(001) TiGeO₄ surface (space group P4̄2₁m, #113), d_slab = 17.6 Å by r²SCAN => valence band maximum below the vacuum level 6.01 eV
BaS, (110) film, about 11 Å thick, with Sr for the outermost Ba by HSE06@PBE => electron affinity 2.15 eV
WMo₂ (space group P3̄m1, #164) by PET-OMAD-S (machine-learned potential) => volume 15.5 Å³/atom
Ba₄F₄I₃Cl (space group I4mm, #107) by PBEsol (remark: doubtful) => directionally averaged hole effective mass (harmonic mean) 1.205 m_0
(100) CeO₂ surface (space group I4₁/amd, #141), d_slab = 6.4 Å by revPBE+D3(BJ) => valence band maximum below the vacuum level 4.90 eV [expt.: CeO2 (Fm-3m): ionisation energy 8.1 eV (film, (100) face, photoelectron spectroscopy)]
(110) delta-H₄NBr surface, d_slab = 5.6 Å by TPSS => valence band maximum below the vacuum level 5.73 eV
skutterudite CoSb₃, neutral cobalt vacancy, supercell size: 32 atoms, chemical potential limit: Sb-rich by SevenNet-l3i5 (machine-learned potential) => formation energy 0.63 eV
WSiO₄ (space group I4̄m2, #119), substitutional antimony impurity at the tungsten site, 1-in-4 replacement by PBE => lattice parameter a 6.206 Å, c 6.340 Å, ⟨d⟩ from the doped site to its 4 NNs 2.133 Å, relative change in mean atomic volume 15.72 %
Mg₂HfSiAs₄ (space group I4̄, #82), substitutional aluminum impurity at the silicon site, 1-in-4 replacement by PBEsol => lattice parameter a 5.895 Å, c 11.75 Å, ⟨d⟩ from the doped site to its 4 NNs 2.455 Å, relative change in mean atomic volume 0.650 %
Zn₃CdTe₄ (space group P4̄3m, #215) by Stillinger-Weber (force field) => volume 29.7 Å³/atom
TiIrSi (space group Pnma, #62), neutral silicon-on-titanium antisite, 24-atom cell, chemical potentials of the pure elements by PET-OMat-S (machine-learned potential) => formation energy 3.22 eV
Al2PAs (space group Pm), C substituting for P (site 2 of 3), 8.33% C by r²SCAN => lattice parameter a 6.793 Å, lattice parameter b 3.900 Å, c 9.583 Å, ⟨d⟩ from the doped site to its 4 NNs 2.004 Å, relative change in mean atomic volume -2.199 %